Calculated properties

According to PBEsol, As2CaCr2 (No. 164) (remark: not the ground state) has a net magnetization of 1.35 μ_B/atom.
At the MS1 level, CCr2Sn (No. 194) shows a net magnetization of 0.67 μ_B/atom.
According to r2SCAN, NiO (R-3m) (-1.5% uniaxial strain along [11-20]) has a net magnetization of 0.00 μ_B/atom.
At the PBEsol level, AuCo2Fe2Ti (No. 44) (under biaxial strain of -1% in the (001) plane) (remark: doubtful) shows a net magnetization of 0.98 μ_B/atom.
At the BEEF-vdW level, Ni2In-type CoGeMn shows a net magnetization of 1.10 μ_B/atom. When CoGeMn (P63/mmc) is measured, the saturation moment per atom is 0.9267 μB (hexagonal Ni2In-type, literature measurement).
At the HSE06 level, Co2CuMnN (No. 123) shows a net magnetization of 1.47 μ_B/atom.
According to r2SCAN+rVV10, CrHf2N (No. 194) (remark: not the ground state) has a net magnetization of 0.61 μ_B/atom.
At the HSE06 level, Al2Fe3Ti (No. 123) shows a net magnetization of 0.41 μ_B/atom.
According to WC, CrF6Y (No. 148) has a net magnetization of 0.38 μ_B/atom.
According to HSE12, Heusler Co2GaMn has a net magnetization of 1.93 μ_B/atom. In experiments on it, the saturation moment per atom is 1.01 μB (cubic Heusler).
According to PBEsol, IrO4V (No. 65) (using the RuIrO4 cell parameters) has a net magnetization of 0.11 μ_B/atom.
At the r2SCANh level, F6FeSc (No. 148) shows a net magnetization of 0.62 μ_B/atom.
According to r2SCAN, Ba3Bi2FeO9 (No. 164) (P = 6 GPa) has a net magnetization of 0.30 μ_B/atom.
According to vdW-DF-C09, IrO4Rb4 (No. 12) has a net magnetization of 0.33 μ_B/atom.
According to HSE06, CoWN2 (P63mc) (remark: not the ground state) has a net magnetization of 0.70 μ_B/atom.
At the HSE12s level, AgCd2Fe (No. 123) ((001) in-plane biaxial strain of +3%, no out-of-plane cell relaxation) shows a net magnetization of 0.84 μ_B/atom.
At the PBEsol level, AlCoCu (No. 129) shows a net magnetization of 0.41 μ_B/atom.
According to HSE06, Cu7Ti (No. 225) has a net magnetization of 0.25 μ_B/atom.
At the revPBE0 level, Li2MoOF5 (Cm) shows a net magnetization of 0.11 μ_B/atom.
At the rMS-RPBEl level, Co2NiPt (No. 139) (under biaxial strain of -3% in the (100) plane) shows a net magnetization of 1.22 μ_B/atom.
According to optB86b-vdW, Cu2FeMnN2Ni4 (No. 139) (remark: not the ground state) has a net magnetization of 0.67 μ_B/atom.
According to PBEsol+SOC, Ag2Ti (No. 139) has a net magnetization of 0.16 μ_B/atom.
At the r2SCAN level, Al3Co2Cu3NiZn3 (No. 35) shows a net magnetization of 0.18 μ_B/atom.
According to r2SCAN+D3(BJ)-ATM, AlAuV (No. 63) has a net magnetization of 0.86 μ_B/atom.